DFT results

| Compound | Symmetry | Case | Functional | Remark | Result | observed |
|---|---|---|---|---|---|---|
| WSi2 | Cccm | - | r²SCAN | - | atomic volume 13.4 Å^3/atom | WSi2 (I4/mmm): volume 13.48 Å³/atom (diffraction) |
| AgKO$_4$Sc$_2$ | P$\bar{3}$m1, No. 164 | - | r2SCAN+rVV10 | - | magnetic moment per atom 0.00 μB per atom | - |
| Cu$_2$PtZn | P4/mmm, No. 123 | - | r2SCAN+rVV10 | - | modulus of elasticity in shear 76 GPa; Young's modulus E 202 GPa | - |
| Ge$_3$Ni$_4$SnZr$_4$ | P$\bar{4}$3m, No. 215 | - | r2SCAN+rVV10 | - | magnetic moment per atom 0.00 μB per atom | - |
| (01$\bar{1}$3)-oriented Ag$_2$CuPt$_3$ surface | P$\bar{3}$m1, No. 164 | - | r2SCAN+rVV10 | - | electron work function 5.07 eV | - |
| Cu3Mg5CoO9 | P-1 | - | HSE | - | magnetic moment per atom 0.00 μB per atom | - |
| Cu$_3$Ga$_2$IrO$_6$ | C2/m, No. 12 | - | HSE | - | calculated smallest direct gap 2.51 eV | - |
| Al$_2$MgS$_2$Se$_2$ | R$\bar{3}$m, No. 166 | - | HSE06+D3 | - | enthalpy of formation -1.17 eV/atom | - |
| (0 0 1)-oriented N$_2$ScTi surface | P4/nmm, No. 129 | slab: large | r²SCAN | - | energy of hydrogen adsorption with the regularized-restored SCAN (r²SCAN) functional 0.35 eV | - |
| 2H-BaMnO3 | P63/mmc | - | r²SCAN | - | K$_0$ 94 GPa | - |
| (0 0 1)-oriented tetragonal spinel Mn$_3$O$_4$ surface | - | on: cation | r2SCAN+U | - | adsorption energy of CO at a cation site -0.22 eV; adsorption energy of H$_2$O at a cation site -0.53 eV; relative energy of adsorption ΔE$_{ad}$(CO) − ΔE$_{ad}$(H$_2$O) at a surface metal or metalloid ion 0.31 eV | - |
| LiMg$_3$N$_4$SrY | C2/m, No. 12 | - | HSE | - | calculated bandgap 2.78 eV | - |
| AlAuPt$_2$ | I4/mcm, No. 140 | - | r²SCAN | - | atomic volume 15.4 Å^3/atom | - |
| CoCu$_{10}$Si | I4/mmm, No. 139 | - | r²SCAN | - | modulus of elasticity in shear 61 GPa; Young's modulus E 163 GPa | - |
| Mg7HgCd16Zn8O32 | C2/m | (010) surface | r²SCAN | - | specific surface energy 1.09 J/m2 | - |
| stishovite (O$_2$Si) | - | - | r²SCAN | - | calculated bandgap 6.51 eV | optical gap 8.75 eV (single crystal, 290 K, optical absorption threshold) |
| Ac$_2$AlGaO$_6$ | Fm$\bar{3}$m, No. 225 | - | HSE | - | calculated bandgap 5.54 eV | - |
| MoSSe | P$\bar{3}$m1, No. 164 | neutral missing Se atom | r2SCAN+rVV10 | - | change in net magnetic moment per vacancy 0.00 μB | - |
| Y5GaS4 | I4/m | (110) surface | r²SCAN | - | specific surface energy 0.92 J/m2 | - |
| (1 1 8)-oriented Pt$_4$Si surface | I4$_1$/amd, No. 141 | - | r²SCAN | - | specific surface energy 1.73 J/m2 | - |
| F$_6$NbTl | R$\bar{3}$, No. 148 | - | DD-RSH-CAM with spin-orbit coupling | - | calculated excess of the smallest direct bandgap over the fundamental bandgap at the DD-RSH-CAM level 0.00 eV | - |
| (1 0 0)-oriented Al$_3$Ir$_8$Li$_3$Sn$_5$Ta$_8$ surface | Pmm2, No. 25 | - | r²SCAN | - | electron work function 4.11 eV | - |
| BaHf$_3$O$_{24}$TiV$_7$ | P1, No. 1 | - | HSE | - | calculated bandgap 2.61 eV | - |
| Ag$_4$MnO$_{32}$Ru$_3$S$_8$ | C2/m, No. 12 | - | r²SCAN | - | magnetic moment per atom 0.02 μB per atom | - |
| NaTcO2 | R-3m | - | r²SCAN | the magnetic order is undecided | magnetic moment per atom 0.50 μB per atom | - |
| CsPbF3 | R-3 | - | HSE | - | enthalpy of formation -2.55 eV/atom | - |
| P4O6 | P21/m | F on O's site | r2SCAN+rVV10, against HSE06's band edges | - | deepest defect level measured from the nearest band edge 2.04 eV; E$_C$ − E$_D$ of the dopant 2.04 eV; acceptor level above the VBM 2.85 eV | - |
| (10$\bar{1}$1)-oriented Cu$_7$La$_6$Sb$_8$ surface | R3, No. 146 | - | r²SCAN | - | specific surface energy 0.93 J/m2 | - |
| TbCeSe<sub>3</sub> | #70 | - | r²SCAN | - | calculated density 5.58 g/cm^3; signed distance to the hull of all other phases (positive above) 15 meV per atom | - |
| Al$_8$BaCsLaMg$_8$N$_{16}$Sr | I$\bar{4}$, No. 82 | - | r²SCAN | - | electronic dielectric permittivity ε$_{el}$ (r2SCAN meta-GGA) 5.07 | - |
| Cs$_{11}$La$_{13}$N$_2$S$_5$Se$_{18}$ | Pm, No. 6 | - | r²SCAN | - | enthalpy of formation -2.03 eV/atom | - |
| Cu$_2$Rb$_2$Te$_4$Zr | C222, No. 21 | - | r2SCAN+rVV10 | - | K$_0$ 28 GPa | - |